PBE+U gives the In_{Zr} defect in cubic BaO3Zr [Pm-3m, no. 221] (1 in every 8 substituted) a computed largest eigenvalue gap in the neighborhood of the Fermi level of 3.268 eV and a computed E_LUMO − E_HOMO of 0.000 eV. When undoped BaO3Zr (perovskite, Pm-3m) is measured, the band gap is 5.0 eV (powder, optical spectroscopy).
LDA (VWN) predicts that the (001) surface of FeB-type TiSi [Pnma] (9.9 Å film) has a density of states N(E) averaged over approximately E_F ± 0.2 eV of 0.848 states/eV per atom.
GGA-PBEsol predicts that Br substituting for Se (6-fold site) in a sheet of Bi2Sb2As2Se2Te7 (1 in 4) has a work function φ of 4.28 eV.
GGA-PBE predicts that Al substituting for Au in Au [Fm-3m] (1 in 27) (remark: doubtful: it includes the strain energy of another functional's geometry) has an energy of substitution of -1.22 eV.
GGA-PBEsol predicts that the Ga_{Si} defect (site 2 of 2) in ordered Ge0.875Si0.125 [P3m1, no. 156] (1 in every 6 substituted) has a computed E_LUMO − E_HOMO of 0.000 eV.
rev-vdW-DF2 gives GaInSSe [R3m, no. 160] a hole eff. mass (directional harmonic avg.) of 0.190 m0.
rigid-ion Morse (force field) predicts that the (100) surface of TiSnO4 [I-4m2] (5.7 Å film) has an E_surf of 1.58 J m-2.
GGA-PBE predicts that the (010) surface of Ba2BiTaO6 [C2/m] (12.2 Å film) has an avg. NN distance r_NN of 2.140 Å, a film thickness (nucleus to nucleus) of 11.43 Å and a separation of the closest pair of atoms of 1.850 Å.
PBE+D3(BJ) gives a sheet of NbWS4 [Pmmn] (1 layer) a work function φ of 5.87 eV.
GGA-PBE predicts that a (010)-oriented orthorhombic GePd surface (film 7.1 angstroms in thickness) has an avg. NN distance r_NN of 2.486 Å, a film thickness (nucleus to nucleus) of 5.204 Å and a separation of the closest pair of atoms of 2.461 Å.
DFT-LDA gives CoFeNbSi [F-43m, no. 216] (remark: doubtful: it includes the strain energy of another functional's geometry) a formation energy of -0.46 eV per atom.
r2SCAN meta-GGA predicts that the (110) surface of CaB6 [Pm-3m] (8.8 Å film) has an E_surf of 3.14 J m-2.
vdW-DF-C09 gives the P_{S} defect (site 1 of 2) in GeSSe [P3m1, no. 156] (P doping level: 12.5%) a density of states N(E) averaged over approximately E_F ± 0.4 eV of 0.283 states/eV per atom.
PBE+D3(BJ) gives a (10-11) film of Sb (about 11 Å thick, with Bi for the outermost Sb) (remark: doubtful: a label or description may not fit the structure that was computed) a work function φ of 4.03 eV.
PET-OMAD-S (machine-learned potential) predicts that the (010) surface of α-PbF2 [Pnma] (9.6 Å film) has an E_surf of 0.36 J m-2.
EAM (force field) predicts that the Ru_{i}⁰ defect in hexagonal close-packed Ru (36-atom supercell, elemental reference states) has an E_form of 5.91 eV.
GGA-PBE predicts that ordered Ga0.2Al0.8Sb [R3m, no. 160] has a hole eff. mass (directional harmonic avg.) of 0.114 m0.
MACE-MPA-0 (machine-learned potential) gives a (100)-oriented GaSe2Tl surface [I4/mcm, no. 140] (film 15.6 angstroms in thickness) an E_surf of 0.13 J m-2.
SevenNet-l3i5 (machine-learned potential) predicts that HfNa2O4Zn [C2/m, no. 12] has a cell volume per atom of 11.9 Å³ per atom.
SCAN predicts that a (100)-oriented beta-Ga2O3 surface (film 18.2 angstroms in thickness) (remark: doubtful: it includes the strain energy of another functional's geometry) has an E_surf of 0.77 J m-2.
PET-OMAD-S (machine-learned potential) gives a (11-20)-oriented CGe5Si2 surface [P3m1, no. 156] (film 5.6 angstroms in thickness) an E_surf of 0.83 J m-2.
SCAN predicts that a (010)-oriented BeCd2SSe2 surface [Imm2, no. 44] (film 12.3 angstroms in thickness) has an electron affinity of 3.97 eV.
DFT-LDA predicts that ordered Sn0.25Ge0.75Se [Pm-3m, no. 221] has a cell volume per atom of 22.1 Å³ per atom.
Stillinger-Weber (force field) predicts that ordered ZnS0.75Te0.25 [Amm2, no. 38] has a G_VRH of 35.08 GPa, a Young's modulus (Voigt–Reuss–Hill average) of 92.96 GPa, a Poisson's ratio (Voigt–Reuss–Hill average) of 0.325, a longitudinal sound velocity v_l (polycrystalline) of 5.462 km s⁻¹, a transverse sound velocity v_t of the polycrystalline aggregate of 2.782 km s⁻¹ and a Debye temperature derived from elastic moduli of 330.1 K.
DFT-LDA gives the Ga_{Zn} defect (site 5 of 6) in S5TeZn6 [Cm, no. 8] (1 in every 12 substituted) (remark: doubtful) a total spin magnetic moment of the cell of 0.001 μB and a largest single-site spin moment (m_max) of 0.000 μB.
PET-OMat-S (machine-learned potential) gives a (110)-oriented SiTi2Zn surface [Pmmm, no. 47] (film 6.8 angstroms in thickness) an E_surf of 1.56 J m-2.
PET-MAD-S 1.6 (machine-learned potential) predicts that InGaP2 [Cm] has a cell volume per atom of 22.9 Å³ per atom.
GGA-PBEsol predicts that As substituting for Se in SnWS3Se [P3m1] (under -1% of biaxial strain in the (0001) plane, 1 in 4) (remark: doubtful: it includes the strain energy of another functional's geometry) has an energy of substitution of 1.34 eV.
PBE+D3(BJ) gives As4Sr3 [Fdd2, no. 43] (remark: doubtful: it includes the strain energy of another functional's geometry) a formation energy of -0.95 eV per atom.
GGA-PBEsol predicts that Al4P2AsSb [Pmm2] has a length of lattice vector a of 4.022 Å, a lattice parameter b of 8.054 Å and a c of 5.691 Å.
HSE06@PBE predicts that a (11-20)-oriented ordered Cd0.5Zn0.5S surface [P3m1, no. 156] (film 3.9 angstroms in thickness) has an electron affinity of 3.33 eV.
PET-OMAD-S (machine-learned potential) predicts that CdSSe2TeZn3 [Cm, no. 8] has a G_VRH of 23.23 GPa, a Young's modulus (Voigt–Reuss–Hill average) of 61.46 GPa, a highest Γ-point phonon frequency of the simulation cell of 270.5 cm^-1, a mixing enthalpy with respect to P-42m Zn4TeSe2S and P-42m Cd4TeSe2S of 10.56 meV/atom, a Poisson's ratio (Voigt–Reuss–Hill average) of 0.323 and a longitudinal sound velocity v_l (polycrystalline) of 4.070 km s⁻¹.